{"formula": "NiFe intermetallic", "sg": "Cccm, #66", "case": "(0 0 1)-oriented surface, t_film = 3.7 Å", "xc": "PBE", "total magnetic moment per atom [μB per atom]": 1.80}
{"formula": "rutile vanadium dioxide (0 0 1)", "case": "t_film = 7.1 Å", "xc": "PBEsol", "total magnetic moment per atom [μB per atom]": 0.20}
{"formula": "Ti₃CrCN₃", "sg": "Cm, #8", "xc": "r2SCAN", "total magnetic moment per atom [μB per atom]": 0.20}
{"formula": "CuAl2-type iron digermanide", "xc": "PBEsol", "remark": "not the ground state", "total magnetic moment per atom [μB per atom]": 0.35}
{"formula": "L10 PtFe (1 1 0)", "case": "t_film = 3.8 Å", "xc": "PBE", "total magnetic moment per atom [μB per atom]": 1.78}
{"formula": "RuCo₃Ni₂ intermetallic", "sg": "P3m1, #156", "xc": "vdW-DF2", "total magnetic moment per atom [μB per atom]": 0.93}
{"formula": "BiSbMnFeO₆", "sg": "R3, #146", "xc": "r2SCAN", "total magnetic moment per atom [μB per atom]": 0.76}
{"formula": "K₂ReI₃Cl₃", "sg": "Fmm2, #42", "xc": "r2SCAN", "total magnetic moment per atom [μB per atom]": 0.33}
{"formula": "L12 FePd₃", "xc": "PBE", "total magnetic moment per atom [μB per atom]": 1.07, "measured": "net moment = 1.1 μB/atom (reduced to 0 K, by magnetic induction measurements)"}
{"formula": "RuCoGeSi", "sg": "P21", "case": "(100) surface, 4.6 Å film", "xc": "r2SCAN", "total magnetic moment per atom [μB per atom]": 0.29}
{"formula": "yttrium molybdenum selenide (YMoSe₃)", "sg": "P3m1, #156", "case": "2D form, 1-layer-thick film", "xc": "PBE+D3(BJ)", "total magnetic moment per atom [μB per atom]": 0.24}
{"formula": "CoPd", "sg": "P4/mmm", "xc": "rSCAN", "total magnetic moment per atom [μB per atom]": 1.18, "measured": "CoPd (alloy, Fm-3m): saturation moment per atom = 1.165 μB (magnetic induction)"}
{"formula": "CoNi3H4", "sg": "Pm-3m", "xc": "PBEsol", "total magnetic moment per atom [μB per atom]": 0.12}
{"formula": "RhCo", "sg": "C2/m", "case": "(100) surface, 16.6 Å film", "xc": "PBEsol", "total magnetic moment per atom [μB per atom]": 1.14}
{"formula": "rutile molybdenum dioxide", "sg": "P4₂/mnm, #136", "xc": "optB88-vdW", "total magnetic moment per atom [μB per atom]": 0.64}
{"formula": "Ni₂AuAg intermetallic", "sg": "C2/m, #12", "case": "(0 1 0)-oriented surface, t_film = 4.2 Å", "xc": "LDA", "total magnetic moment per atom [μB per atom]": 0.33}